intermetallic TiMo in R-3m, pressure: 3 GPa by PBE → calculated Eg 0.00 eV
1T-VCl2 by rSCAN (remark: not the ground state) → maximum atom-resolved spin moment 2.564 μB
K2PdC2 in P-3m1, -0.75% biaxial strain in the (10-10) plane by PBE (remark: doubtful) → reciprocal of the direction-averaged inverse hole effective mass 0.728 m₀
ruthenium oxide (Ru2O3) in C2/c by revPBE (remark: doubtful: it includes the strain energy of another functional's geometry) → ΔEf -0.59 eV atom⁻¹
intermetallic SnCu in P4/mmm by r2SCAN (remark: doubtful: it relaxed to a cell whose proportions differ from the given one's by over 8%) → volume per atom 18.5 Å³ per atom [experiment: SnCu (P63/mmc): volume = 19.33 Å³/atom (diffraction)]
Li6NBr3 in Fm-3m, pressure: 4 GPa by PBEsol → lattice constant a 8.555 Å, calculated density 3.134 g/cm³, mean distance to the closest neighbouring atom 2.144 Å, distance from lithium to the closest atom in its first coordination shell 1.848 Å, longest center-to-vertex distance in the Li coordination polyhedron 1.848 Å, relative volume change -10.62 % [experiment: Li6NBr3 (Fm-3m) at ambient pressure: a = 8.895 Å (diffraction)]
lead chloride (PbCl2) in P4_2/mnm, cell parameters taken from CaCl2 by GLLB-SC → reciprocal of the direction-averaged inverse hole effective mass 0.923 m₀
W3ReS4Se4 in P3m1, +2% (0001) biaxial strain, out-of-plane dimension fixed by r2SCAN+D3(BJ) → mean distance to the closest neighbouring atom 2.454 Å, distance from tungsten to the closest atom in its first coordination shell 2.428 Å, longest center-to-vertex distance in the W coordination polyhedron 2.538 Å
Sr2RuSnO6 in P4/mmm by PBE → magnetization M 0.19 μB per atom
LaNi4Cu in P-6m2, +1.5% uniaxial strain along [0001] by CHGNet 0.3.0 (machine-learned potential) → strain energy per atom 1.188 meV atom⁻¹, σ_uniaxial (tensile > 0) 1.654 GPa
Ga2InB3P6 in P3m1 by rev-vdW-DF2 → N(E) within ~0.4 eV of EF 0.275 states/eV per atom
V2OTeI2 in Pmm2 by PBEsol → N(E) within ~0.2 eV of EF 0.924 states/eV per atom
Fe2OSe in P4/mmm by PBE+D2 (remark: not the ground state) → N(E) within ~0.2 eV of EF 0.982 states/eV per atom, average vF 2.942 10⁵ m/s, spin polarization around the Fermi energy -44.43 %, maximum atom-resolved spin moment 2.711 μB
Ag2ZnSiSe4 in I-4 by optB88-vdW → volume per atom 25.1 Å³ per atom
zirconium molybdenum iron germanide (ZrMo3Fe3Ge6) in Cmm2, +3.6% shear, axes [010] and [100] by PBE (remark: not the ground state) → magnetization M 0.54 μB per atom
Cu3TaAs2I2 in Cmm2, pressure: 1.5 GPa by PBEsol (remark: without LO-TO splitting) → highest Γ-point phonon frequency 275 1/cm
gallium scandium aluminum oxide (Ga2ScAlO6) in R3 by SevenNet-0 (machine-learned potential) → ΔEf -2.56 eV atom⁻¹
Cd3B2Pb3C2 in P-6m2, pressure: 4 GPa by PBE → volume per atom 19.0 Å³ per atom
ordered Zr0.5Ti0.5O2 in C2/m by r2SCAN → calculated direct gap Eg,dir 3.436 eV [experiment: Zr0.5Ti0.5O2 (alloy, Pbcn): band gap = 3.65 eV (diffuse reflectance at room temperature)]
ordered Sn0.125Ge0.125Si0.75 in P-42m, +1.5% [110] uniaxial strain by PBE → strain energy per atom 2.031 meV atom⁻¹, σ_uniaxial (tensile > 0) 1.942 GPa
Cs4Pb3GeBr12 in Im-3m by MACE-MPA-0 (machine-learned potential) → ΔEf -1.40 eV atom⁻¹
hcp Pd in P6_3/mmc by r2SCAN (remark: without LO-TO splitting) → highest Γ-point phonon frequency 213 1/cm
NbSn3S6Se2 in Cm by MACE-MPA-0 (machine-learned potential) → GH 20.03 GPa, isotropic Young's modulus in the Voigt–Reuss–Hill (VRH) scheme 50.20 GPa
nitratine (NaNO3) in R-3c by LDA → lowest zone-center optical phonon frequency (negative if imaginary) 23.65 1/cm
YScSi2O7 in C2, +2.4% (001) biaxial strain by PBEsol → static εr 10.9
indium sulfide (InS), 2D sheet, +2.4% in-plane biaxial strain by optB88-vdW → ionization potential (IP) 6.51 eV
PtPdGeSi in Pm by r2SCAN → lattice constant a 5.672 Å, lattice parameter b 3.599 Å, lattice constant c 6.133 Å, calculated density 10.67 g/cm³, mean distance to the closest neighbouring atom 2.446 Å, lattice angle β of the conventional cell 90.13 degrees
cadmium cobalt oxide (CdCo4O5) in Cm by PBE → N(E) within ~0.2 eV of EF 0.905 states/eV per atom, spin polarization around the Fermi energy -47.29 %, maximum atom-resolved spin moment 2.377 μB
cubic CsPbCl3 in Pm-3m by r2SCAN → calculated direct gap Eg,dir 2.422 eV
ordered In0.5Ga0.5AlO3 in Cm, under uniaxial strain of +1.5% in the [001] direction, other dimensions fixed by HSE06@PBE → calculated direct gap Eg,dir 4.394 eV
rutile-type ZnF2, under uniaxial strain of +3% in the [001] direction, other dimensions fixed by HSE06@PBE → calculated direct gap Eg,dir 5.880 eV [experiment: unstrained ZnF2 (P42/mnm): band gap = 7.0 eV]
ZnGeO2 in P4/nmm by rev-vdW-DF2 → electron effective mass 0.50 m₀